Calculated properties

WGeSi2O8 (C2/m, No. 12), +0.5% axial strain in the [010] direction
functional: PBEsol
cell parameter a: 8.706 Å
length of lattice vector b: 5.846 Å
c: 4.352 Å
calculated density: 6.609 g cm⁻³
mean nearest-neighbour (NN) spacing: 1.826 Å
shortest W nearest-neighbour distance: 1.963 Å

Bi2FeAlO6 (R3, No. 146)
functional: PBEsol
remark: not the ground state
cell parameter a: 5.486 Å
c: 13.59 Å
calculated density: 8.393 g cm⁻³
mean nearest-neighbour (NN) spacing: 2.001 Å
shortest Bi nearest-neighbour distance: 2.300 Å
longest Bi bond length in the first coordination shell: 2.461 Å

Ti2Nb3VN6 (Cm, No. 8)
functional: PBE
cell parameter a: 9.738 Å
length of lattice vector b: 4.315 Å
c: 6.095 Å
calculated density: 6.965 g cm⁻³
mean nearest-neighbour (NN) spacing: 2.100 Å
β angle of the conventional unit cell: 108.5 °

KNO3-IV
functional: LDA
cell parameter a: 5.880 Å
length of lattice vector b: 5.263 Å
c: 8.926 Å
calculated density: 2.431 g cm⁻³
mean nearest-neighbour (NN) spacing: 1.540 Å
shortest O nearest-neighbour distance: 1.252 Å
observed: a = 6.431, b = 5.414, c = 9.166 Å (298 K, diffraction, on the paper's own axes), density = 2.1 g/cm³ (298 K)

monoclinic Cd3TeO6, (001) in-plane biaxial strain of +1%
functional: PBEsol
cell parameter a: 5.571 Å
length of lattice vector b: 5.721 Å
c: 9.750 Å
calculated density: 7.331 g cm⁻³
mean nearest-neighbour (NN) spacing: 2.040 Å
shortest O nearest-neighbour distance: 1.941 Å
observed: Cd3TeO6 (P21/c): a = 5.499, b = 5.639 Å (X-ray diffraction, on the paper's own axes)

ZrTiO4 (Cmmm, No. 65), +0.75% axial strain in the [001] direction
functional: PBE
cell parameter a: 6.687 Å
length of lattice vector b: 6.766 Å
c: 3.156 Å
calculated density: 4.723 g cm⁻³
mean nearest-neighbour (NN) spacing: 2.007 Å
shortest Ti nearest-neighbour distance: 1.973 Å
observed: unstrained ZrTiO4 (orthorhombic, Pbcn): density = 5.15 g/cm³ (theoretical density from unit cell)

YFe2 (P63/mmc, No. 194), without spin polarization
functional: PBEsol
cell parameter a: 4.924 Å
c: 8.316 Å
calculated density: 7.630 g cm⁻³
mean nearest-neighbour (NN) spacing: 2.611 Å

HfZrO4 (I41/a), +1.6% uniaxial strain along [001]
functional: PBE
cell parameter a: 5.101 Å
c: 10.69 Å
calculated density: 7.971 g cm⁻³
mean nearest-neighbour (NN) spacing: 2.069 Å
shortest O nearest-neighbour distance: 2.069 Å
longest O bond length in the first coordination shell: 2.071 Å

Pb2HfTiO6 (P4/mmm, No. 123)
functional: PBE
cell parameter a: 4.093 Å
c: 8.086 Å
calculated density: 9.030 g cm⁻³
mean nearest-neighbour (NN) spacing: 2.163 Å
d_min(Pb–any atom): 2.803 Å

SnGeSb2Te5 (Cm, No. 8), -1% axial strain in the [001] direction
functional: r2SCAN
cell parameter a: 13.78 Å
length of lattice vector b: 6.178 Å
c: 9.706 Å
calculated density: 6.039 g cm⁻³
mean nearest-neighbour (NN) spacing: 2.875 Å
shortest Te nearest-neighbour distance: 2.723 Å
observed: unstrained SnGeSb2Te5 (trigonal, P-3m1): density = 6.46 g/cm³ (X-ray density)

VSnSe4 (P-3m1, No. 164), (0001) in-plane biaxial strain of +0.75%
functional: PBE+D3(BJ)
cell parameter a: 3.676 Å
c: 11.54 Å
calculated density: 5.972 g cm⁻³
mean nearest-neighbour (NN) spacing: 2.618 Å
shortest V nearest-neighbour distance: 2.550 Å
longest V bond length in the first coordination shell: 2.550 Å

CrGa4 (Immm, No. 71)
functional: PBEsol
remark: not the ground state; doubtful
cell parameter a: 4.208 Å

CsRbFe4As4 (Cmmm, No. 65)
functional: PBE
cell parameter a: 5.310 Å
length of lattice vector b: 15.27 Å
c: 5.310 Å
calculated density: 5.720 g cm⁻³
mean nearest-neighbour (NN) spacing: 2.592 Å

P, 2D sheet
functional: PBE
cell parameter a: 3.306 Å
length of lattice vector b: 4.629 Å
mean nearest-neighbour (NN) spacing: 2.228 Å
geometric thickness (center to center of the outermost atoms): 2.111 Å

WPtS4 (C2/m, No. 12), pressure: 3 GPa
functional: PBE+D3(BJ)
cell parameter a: 23.46 Å
length of lattice vector b: 3.344 Å
c: 5.646 Å
calculated density: 7.812 g cm⁻³
mean nearest-neighbour (NN) spacing: 2.360 Å

γ-CuTi-type ZrAg
functional: PBE
cell parameter a: 3.494 Å
c: 6.649 Å
calculated density: 8.144 g cm⁻³
mean nearest-neighbour (NN) spacing: 2.927 Å
observed: a = 3.468, c = 6.603 Å (diffraction)

MgZnO2 (Pmn21, No. 31), -1% axial strain in the [010] direction
functional: PBE
cell parameter a: 3.315 Å
length of lattice vector b: 5.617 Å
c: 5.257 Å
calculated density: 4.128 g cm⁻³
mean nearest-neighbour (NN) spacing: 1.987 Å
shortest O nearest-neighbour distance: 1.983 Å

Mn2Tl5Ge5 (Cmcm, No. 63)
functional: PBE
cell parameter a: 5.414 Å
length of lattice vector b: 17.60 Å
c: 12.43 Å

CsBiF4 (R-3m)
functional: r2SCAN
cell parameter a: 4.194 Å
c: 23.40 Å
calculated density: 5.840 g cm⁻³
mean nearest-neighbour (NN) spacing: 2.429 Å
shortest Cs nearest-neighbour distance: 2.937 Å
longest Cs bond length in the first coordination shell: 2.937 Å

GeTiO4 (P-421m, No. 113), (001) in-plane biaxial strain of +1.6%
functional: PBE
cell parameter a: 4.624 Å
c: 5.872 Å
calculated density: 4.881 g cm⁻³
mean nearest-neighbour (NN) spacing: 1.921 Å
shortest O nearest-neighbour distance: 1.907 Å
longest O bond length in the first coordination shell: 2.023 Å

alpha-Ti (P63/mmc)
functional: PBE
cell parameter a: 2.934 Å
c: 4.641 Å
calculated density: 4.595 g cm⁻³
mean nearest-neighbour (NN) spacing: 2.873 Å
shortest Ti nearest-neighbour distance: 2.873 Å
longest Ti bond length in the first coordination shell: 2.934 Å
observed: a = 2.95, c = 4.65 Å (α (hcp)), density = 4.507 g/cm³ (hexagonal, 298 K)

MgMnSe2 (P-4m2, No. 115), pressure: 0.5 GPa
functional: PBE
cell parameter a: 4.162 Å
c: 5.889 Å
calculated density: 3.861 g cm⁻³
mean nearest-neighbour (NN) spacing: 2.534 Å
shortest Se nearest-neighbour distance: 2.518 Å
longest Se bond length in the first coordination shell: 2.581 Å

TlNiAlF6 (P-31c, No. 163)
functional: PBE+U
cell parameter a: 5.569 Å
c: 8.741 Å

Li3Ni4SnO8 (P-1, No. 2)
functional: PBE+U
cell parameter a: 5.973 Å
length of lattice vector b: 5.980 Å
c: 5.993 Å

Ga2Al3P3As2 (Cm, No. 8)
functional: PBE
cell parameter a: 13.12 Å
length of lattice vector b: 3.960 Å
c: 9.697 Å
calculated density: 3.509 g cm⁻³
mean nearest-neighbour (NN) spacing: 2.406 Å
β angle of the conventional unit cell: 119.6 °

Be12V (I4/mmm, No. 139)
functional: PBEsol
cell parameter a: 7.219 Å
c: 4.147 Å
calculated density: 2.445 g cm⁻³
mean nearest-neighbour (NN) spacing: 2.150 Å
observed: a = 7.278, c = 4.212 Å (ThMn12 type), density = 2.35 g/cm³

HfSiC2 (P3m1, No. 156), -2% axial strain in the [0001] direction
functional: PBEsol
cell parameter a: 3.378 Å
c: 5.211 Å
calculated density: 7.437 g cm⁻³
mean nearest-neighbour (NN) spacing: 1.939 Å
shortest Hf nearest-neighbour distance: 2.065 Å
longest Hf bond length in the first coordination shell: 2.214 Å

Sr2HfTiO6 (I4/m, No. 87)
functional: PBEsol
cell parameter a: 5.598 Å
c: 8.046 Å
calculated density: 6.555 g cm⁻³
mean nearest-neighbour (NN) spacing: 2.096 Å

In2GaAl3N6 (Cm, No. 8), (001) in-plane biaxial strain of -2.25%
functional: PBEsol
cell parameter a: 11.76 Å
length of lattice vector b: 3.172 Å
c: 7.845 Å
calculated density: 5.442 g cm⁻³
mean nearest-neighbour (NN) spacing: 1.926 Å
shortest N nearest-neighbour distance: 1.858 Å

Ta2V2Rh3Pd9 (P-6m2, No. 187)
functional: PBE
cell parameter a: 5.537 Å
c: 9.031 Å

Al3GaH12 (R-3m, No. 166)
functional: r2SCAN
cell parameter a: 6.378 Å
c: 15.72 Å
calculated density: 1.464 g cm⁻³
mean nearest-neighbour (NN) spacing: 1.713 Å

NbZrSi2O8 (I-4m2, No. 119)
functional: PBEsol
cell parameter a: 6.593 Å
c: 5.924 Å
calculated density: 4.749 g cm⁻³
mean nearest-neighbour (NN) spacing: 1.714 Å